Simulation summary

HSE06 hybrid DFT gives Ba6InGaO10 (I-42m) (+3% biaxial strain in the (001) plane) a DOS near E_F (about ±0.4 eV) of 0.827 states/eV per atom, an elastic strain energy of 9.640 meV/atom and a mean in-plane stress (negative in compression) of 2.704 GPa.

PET-OMat-S+D3(BJ) (machine-learned potential) predicts that orthorhombic HgZn4S3Te2 (Imm2) has a polycrystalline shear modulus in the Voigt-Reuss-Hill approximation of 15.96 GPa, a polycrystalline Young's modulus (Hill) of 43.90 GPa, an isotropic Poisson ratio (VRH) of 0.376, a polycrystalline longitudinal sound velocity of 3.770 km s⁻¹, a transverse sound velocity v_t of the polycrystalline aggregate of 1.683 km s⁻¹ and a Debye temperature from elastic wave velocities of 196.0 K.

r2SCAN meta-GGA gives orthorhombic GeO2 (Ima2) (uniaxial strain ∥ [100]: -2%) a lattice constant b of 8.526 Å, a lattice parameter c of 5.108 Å, a theoretical density of 2.990 g/cm³ and an average transverse strain of 1.442 %. Measurements on unstrained GeO2 (tetragonal, P42/mnm) find a density of 6.28 g/cm³ (single crystal).

r2SCAN meta-GGA gives tetragonal MgHg2BeTe4 (P-4m2) an effective mass of electrons of 0.10 mₑ.

HSE06 hybrid DFT predicts that trigonal CsSbTeO6 (P312) has an effective mass of electrons of 0.49 mₑ.

DFT (PBEsol) gives orthorhombic HfSn2GeO8 (Pmmm) an effective mass of electrons of 0.24 mₑ.

rev-vdW-DF2 gives trigonal ZnHgSeTe (P3m1) (under biaxial strain of +3% in the (001) plane) a volume of 31.2 Å³/atom.

HSE06 hybrid DFT predicts that hexagonal Sn3C (P6_3mc) has a formation enthalpy of 0.63 eV/atom.

HSE06 hybrid DFT gives monoclinic CaGeP2O8 (C2/m) a formation enthalpy of -2.42 eV/atom.

optB88-vdW gives VOsPt2 (P4/mmm) (remark: doubtful: it includes the strain energy of another functional's geometry) a formation enthalpy of -0.29 eV/atom.

MACE-MPA-0 (machine-learned potential) predicts that tetragonal Sc2ZrGaO (P4/mmm) has an elastic constant C44 of 56.77 GPa, an isotropic Poisson ratio (VRH) of 0.270, a polycrystalline longitudinal sound velocity of 6.062 km s⁻¹, a transverse sound velocity v_t of the polycrystalline aggregate of 3.405 km s⁻¹ and a Debye temperature from elastic wave velocities of 438.5 K.

rVV10 gives trigonal NiS2 (P-3m1) (remark: without LO-TO splitting) a maximum zone-center phonon frequency (no LO-TO splitting) of 327 cm^-1. Experiment gives NiS2 (Pa-3) a highest zone-centre phonon of 490 cm⁻¹ (Raman).

HSE06 hybrid DFT predicts that Zr3Pd4BiAs3 (I222) has a calculated bandgap of 0.82 eV.

PBEsol+DMFT gives LaRhAs (I41md) (-1.5% biaxial strain in the (001) plane) a max. long-lived d moment (PM state) of 0.064 μ_B, a maximum instantaneous local moment of a d shell of 1.176 μ_B and a quasi-particle mass in units of the bare band mass of 1.071.

DFT-LDA predicts that orthorhombic CaHAs (Pnma) has a transverse sound velocity v_t of the polycrystalline aggregate of 2.761 km s⁻¹ and a Debye temperature from elastic wave velocities of 349.8 K.

r2SCAN meta-GGA gives tetragonal NiCoGa2 (P4/mmm) a DOS near E_F (about ±0.2 eV) of 0.415 states/eV per atom and a mean carrier speed at the Fermi energy of 4.768 10⁵ m/s.

HSE06 hybrid DFT gives tetragonal TaRh4Al5 (P4/mmm) a calculated bandgap of 0.00 eV.

PET-OMAD-S (machine-learned potential) predicts that cubic MgPtCuIn (F-43m) has a polycrystalline shear modulus in the Voigt-Reuss-Hill approximation of 26.19 GPa, a polycrystalline Young's modulus (Hill) of 72.99 GPa, an elastic constant C11 of 120.2 GPa, an elastic constant C12 of 111.4 GPa, an elastic constant C44 of 67.55 GPa and an isotropic Poisson ratio (VRH) of 0.394.

PET-OMAD-S (machine-learned potential) gives cubic LiTiPdTl (F-43m) a volume of 15.9 Å³/atom.

PBEsol+DMFT predicts that VTa2Nb2 (P-1) has a max. long-lived d moment (PM state) of 0.496 μ_B, a maximum instantaneous local moment of a d shell of 1.955 μ_B and a quasi-particle mass in units of the bare band mass of 1.188.

PET-OMAD-S+D3(BJ) (machine-learned potential) predicts that monoclinic BaCa3ZnTe5 (Cm) has a formation enthalpy of -1.32 eV/atom.

SevenNet-l3i5+D3(BJ) (machine-learned potential) gives monoclinic TeAsI (P2_1/m) a volume of 31.4 Å³/atom.

r2SCAN meta-GGA gives tetragonal HfTiAu2 (P4mm) (10 GPa) a unit-cell parameter a of 3.348 Å, a lattice parameter c of 6.089 Å, a theoretical density of 15.09 g/cm³, an average nearest-neighbor distance ⟨d_NN⟩ of 2.742 Å, a shortest Hf–neighbor distance in the first coordination shell of 2.784 Å and a first-shell Hf bond distance (max.) of 3.348 Å.

DFT-LDA predicts that rhombohedral In3AlP3As (R3m) has a calculated E_g (direct) of 0.515 eV.

PBEsol+D3(BJ) gives tetragonal Li2SrTiO4 (I-42m) an effective mass of electrons of 2.05 mₑ.

AM05 predicts that ZrTiAs2 (P63mc) (remark: doubtful: it includes the strain energy of another functional's geometry) has a formation enthalpy of -1.07 eV/atom.

PET-MAD-S 1.6 (machine-learned potential) predicts that tetragonal Tl2ZnF4 (I4/mmm) (remark: without LO-TO splitting) has a maximum zone-center phonon frequency (no LO-TO splitting) of 383 cm^-1.

optB88-vdW predicts that trigonal Hf3S3SeTe2 (P31m) has a volume of 26.0 Å³/atom.

PET-OMat-S (machine-learned potential) predicts that tetragonal Au2ZnSiTe4 (I-42m) (remark: without LO-TO splitting) has a maximum zone-center phonon frequency (no LO-TO splitting) of 302 cm^-1.

r2SCAN meta-GGA gives delafossite CuAlO2 (R-3m) (+2% uniaxial strain along [0001]) a min. optical phonon freq. at Γ (imag. as negative) of 155.7 cm^-1, an average lattice thermal conductivity at 300 K of 61.48 W m-1 K-1, a κ_ph(300 K) perpendicular to the c axis of 56.63 W m-1 K-1, a κ_L,c(300 K) of 71.19 W m-1 K-1 and a Tr(κ_L)/3 at 300 K with zero isotopic mass variance of 62.25 W m-1 K-1. When unstrained CuAlO2 (delafossite, R-3m) is measured, the thermal conductivity is 3.5 W/(m K) (298 K) and the thermal conductivity is 3.5 W/(m K) (298 K, bulk material).

MACE-MPA-0+D3(BJ) (machine-learned potential) gives rhombohedral Ba3SrO3 (R3m) a polycrystalline shear modulus in the Voigt-Reuss-Hill approximation of 9.26 GPa, a polycrystalline Young's modulus (Hill) of 24.93 GPa, a highest phonon frequency at q = 0 for the cell used in the calculation of 335.4 cm^-1, an excess enthalpy over a mechanical mixture of P-43m Ba4O3 and P-43m Sr4O3 of 0.869 meV/atom, an isotropic Poisson ratio (VRH) of 0.346 and a polycrystalline longitudinal sound velocity of 3.029 km s⁻¹.

r2SCAN meta-GGA predicts that trigonal MgCd3Se3Te (P3m1) has a calculated bandgap of 0.78 eV.